Calculated properties

## chalcopyrite-type ZnSnSb$_2$, -3% (110) biaxial strain
HSEsol+SOC results
computed VBM–CBM gap: 0.20 eV
lab value: unstrained ZnSnSb2 (chalcopyrite, I-42d): band gap = 0.4 eV (298 K)

## GaB$_5$N$_3$P$_3$ (#8)
MS-B86bl results
computed VBM–CBM gap: 0.00 eV

## BaPbF6 (R-3)
DFT-PBEsol results
computed VBM–CBM gap: 3.39 eV

## MnRu$_4$Pb$_3$ (#139), +1.6% (001) biaxial strain
DFT-HSE06 results
computed VBM–CBM gap: 0.00 eV

## LaFeO$_3$ (#99)
r2SCAN0 results
computed VBM–CBM gap: 5.01 eV

## Fe$_3$Pt$_4$Al (#47)
HISS results
computed VBM–CBM gap: 0.00 eV

## Cd$_2$Zr$_3$O$_8$ (#12), under biaxial strain of +1.5% in the (010) plane, other dimensions fixed
DFT-HSE06 results
computed VBM–CBM gap: 4.63 eV

## Be$_2$Zn$_2$STe$_3$ (#25), under 2 GPa
DFT (LDA) results
computed VBM–CBM gap: 1.43 eV

## Co3Si (Pm-3m), spins alternating (111) planes
DFT (LDA) results
computed VBM–CBM gap: 0.00 eV
lab value: Co3Si (phase not stated): band gap = 0 eV (metallic, no gap)

## FeCo$_3$Au$_3$ (#8), uniaxially strained by -3% along [100]
DFT-HSE06 results
computed VBM–CBM gap: 0.00 eV

## CoPd$_2$ (#71), ferromagnetic alignment
BEEF-vdW results
computed VBM–CBM gap: 0.00 eV

## SnBr$_2$ (#62)
DFT-HSE06 results
computed VBM–CBM gap: 3.14 eV
lab value: band gap = 3.4 eV (powder, 300 K, diffuse reflectance)

## InBN$_2$ (#156)
DFT-r2SCAN results
computed VBM–CBM gap: 1.20 eV

## W3S2Se2Te2 (P3m1), at 1.5 GPa
GW (G₀W₀@HSE06) results
computed VBM–CBM gap: 1.05 eV

## perovskite KNiF$_3$
AM05+U results
computed VBM–CBM gap: 5.34 eV
lab value: band gap = 6.2 eV (cubic perovskite, approximate value)

## SrPd2O6 (P-31m)
HSE12 results
computed VBM–CBM gap: 0.00 eV

## W$_2$TiMoS$_8$ (#156)
DFT-HSE06 results
computed VBM–CBM gap: 0.00 eV

## Zn3Cu3S5Se (P1)
DFT-PBEsol results
computed VBM–CBM gap: 0.00 eV

## AgAlSnS4 (C2), on the lattice of AgAlGeS4
DFT-HSE06 results
computed VBM–CBM gap: 2.11 eV

## Sn$_2$Pb$_3$Si$_3$ (#38)
revTPSS results
computed VBM–CBM gap: 0.00 eV

## monoclinic SnVSe₄ (C2/m), with the lattice vectors of VPtSe₄
DFT-HSE06 results
computed VBM–CBM gap: 0.00 eV

## Fe$_7$InCN (#216)
HISS results
computed VBM–CBM gap: 0.00 eV

## Cd$_4$MgZnSe$_4$Te$_2$ (#25), under 3 GPa
DD-r2SCANH results
computed VBM–CBM gap: 2.14 eV

## Ti$_2$IrPtNi$_2$Tl$_2$ (#115)
BLYP results
computed VBM–CBM gap: 0.00 eV

## C$_4$H$_{12}$Br$_6$O$_4$Ta$_2$ (#2), -3% (001) biaxial strain
HSE06+D3 results
computed VBM–CBM gap: 3.61 eV

## HfTaNb$_2$Ni$_4$Si$_8$ (#107), FM ordering
DFT-HSE06 results
computed VBM–CBM gap: 0.00 eV

## MgGaAlSe$_2$TeS (#1), P1-type order, 100% pairs of dissimilar atoms
DFT-r2SCAN results
computed VBM–CBM gap: 2.45 eV

## TiAlCo$_2$ (#123)
mBEEF results
computed VBM–CBM gap: 0.00 eV

## β-Li$_3$PO$_4$ (#31), uniaxially strained by -1% along [100]
DFT-HSE06 results
computed VBM–CBM gap: 7.87 eV
lab value: unstrained Li3PO4 (Pnma): optical gap = 8.16 eV (single crystal, 293 K, optical absorption edge at K = 100 cm-1)

## In2Te3 (Cmc21), +0.5% biaxial strain in the (001) plane
HSE12 results
computed VBM–CBM gap: 1.00 eV
lab value: unstrained In2Te3 (α, F-43m): band gap = 1.12 eV (300 K, electrical)

## RuRhCo$_2$Al$_4$ (#139), +0.75% (001) biaxial strain
DFT-r2SCAN results
computed VBM–CBM gap: 0.00 eV

## CuCd2GaS4 (I-42m)
DFT-HSE06 results
computed VBM–CBM gap: 1.92 eV